Within PBEsol, ilmenite-type MnGeO3 (R-3) (+2% uniaxial strain along [0001]) is found to have an electron effective mass m* of 0.31 mₑ.
Within MACE-MPA-0 (machine-learned potential), Li2Pd3SO8 (No. 166) is found to have an atomic volume of 12 Å3/atom.
NbNO (I41md) (+2% uniaxial strain along [110], other dimensions held) was studied in HSE06@PBE, where its calculated minimum vertical band gap equals 2.807 eV. In the lab, NbNO (P21/c) shows a band gap of 2.1 eV (film).
Within LDA, MnCo4Ni3 (P-4m2) (+1% uniaxial strain along [001]) is found to have a density of states within about 0.2 eV of the Fermi energy of 1.146 states/eV per atom, a near-EF spin polarization of -21.86 % and a largest on-site spin moment of 2.787 Bohr magnetons.